- orthorhombic Sr3Au8Sn3 (Pnnm, orthorhombic): r2SCAN volume 23.3 Å³/atom; vs experimental value: volume 22.72 Å³/atom (273 K, diffraction)
- tetragonal UPt3B (P4mm, tetragonal): r2SCAN volume 16.1 Å³/atom
- scheelite-type sodium dysprosium tungstate (I-4, tetragonal): HSE06 volume 12.7 Å³/atom
- monoclinic Cu2CdSnTeS3 (Cm, monoclinic): r²SCAN+rVV10 volume 22.9 Å³/atom
- triclinic Sr16Sc7GaW8O48 (P-1, triclinic): HSE06 volume 12.8 Å³/atom
- triclinic Pb7InZr8O24 (P1, triclinic): B3LYP volume 15.0 Å³/atom
- cubic NbCo5 (F-43m, cubic): r2SCAN volume 12.0 Å³/atom
- Ti5AgSn3 (P63/mcm): r2SCAN volume 18.5 Å³/atom
- triclinic Lu7ZrW8O32 (P1, triclinic): r²SCAN+U volume 11.7 Å³/atom
- hexagonal PbNbSe2 (P6_3/mmc, hexagonal): r²SCAN+rVV10 volume 24.3 Å³/atom
- tetragonal ScPd7Si2 (I4/mmm, tetragonal): r2SCAN volume 15.4 Å³/atom
- orthorhombic Tl2SnO3 (Pnma, orthorhombic): HSE06 volume 18.0 Å³/atom